Computed values

| Compound | Symmetry | System | Method | Remark | Result | experiment |
|---|---|---|---|---|---|---|
| TiRuPdGa | I-4m2 | - | DFT-HSE06 | without LO-TO splitting | highest zone-center phonon frequency 257 cm⁻¹ | - |
| MoNb2N3 | P63/mmc | - | MACE-MPA-0 (machine-learned potential) | - | volume 10.6 Å³ per atom | - |
| CsKCd₂SPo₂ | Cm | +3.6% biaxial strain in the (001) plane | DFT-HSE06 | without LO-TO splitting | highest zone-center phonon frequency 287 cm⁻¹ | - |
| Pt₂PdAu₃ | P-3m1 | - | DFT-r2SCAN | - | density of states within about 0.4 eV of the Fermi level 0.636 states/eV per atom; highest zone-centre vibration of the computed cell 183.1 cm⁻¹ | - |
| MoFe₅ | C2/m | on the lattice of MoCr5 | vdW-DF-cx | - | density of states within about 0.2 eV of the Fermi level 0.750 states/eV per atom; spin polarisation near the Fermi level 15.28 %; largest spin moment on one atom 2.282 μB | - |
| Sb2SeS3 | Cm | - | r2SCAN+D3(BJ) | - | mean distance from Se to its nearest neighbour 2.239 Å; mean distance from S to its nearest neighbour 2.375 Å | - |
| scheelite SrWO4 | I41/a | +1.5% uniaxial strain along [110], other dimensions held | DFT-PBEsol | - | lowest optical phonon at the zone centre (negative if imaginary) 70.81 cm⁻¹; mean electronic relative permittivity 3.588; long-wavelength refractive index (mean over directions) 1.894 | unstrained SrWO4 (scheelite, I41/a): refractive index = 1.8765 (single crystal, at 808 nm, in the basal plane, minimum deviation prism) |
| hexagonal Ga₂S₃ | P6₁ | +2% biaxial strain in the (0001) plane, other dimensions held | DFT-HSE06 | - | calculated smallest direct gap 2.879 eV | unstrained Ga2S3 (Cc): band gap = 3.4 eV |
| KGaO₂ | Pna2₁ | - | DFT-PBEsol | - | static dielectric constant 8.4 | - |
| MoNbCN | P21/m | - | HISS | - | volume 10.5 Å³ per atom | - |
| Li2GaAlO4 | I-4 | - | TM | - | calculated band gap 4.15 eV | - |
| GaAl₂N₃ | P4/nmm | +1.2% biaxial strain in the (110) plane | TASK | - | calculated smallest direct gap 3.784 eV | GaAl2N3 (alloy, P63mc): band gap = 4.87 eV (film, optical transmittance and reflectance) |
| YCuAs | P-6m2 | - | DFT-r2SCAN | - | resistivity from phonons at 300 K (in the basal plane) 37.74 μΩ cm; resistivity from phonons at 300 K (along c) 58.68 μΩ cm; electron-phonon coupling constant λ 0.510; electrons' mean free path at 300 K 4.181 nm | - |
| W₂Se₂STe | Cm | - | r2SCAN+rVV10 | - | formation energy -0.55 eV per atom | - |
| CuPS | Pmn2₁ | - | DFT-r2SCAN | - | density 4.345 g/cm³; mean distance to the nearest neighbour 2.148 Å; lattice constant a 3.446 Å; lattice constant b 4.880 Å; lattice constant c 5.753 Å; mean distance from the S site to its 4 nearest neighbours 2.378 Å | - |
| rock salt GaP | - | - | DFT-HSE06 | - | volume 16.7 Å³ per atom | GaP (F-43m): volume = 20.24 Å³/atom (diffraction) |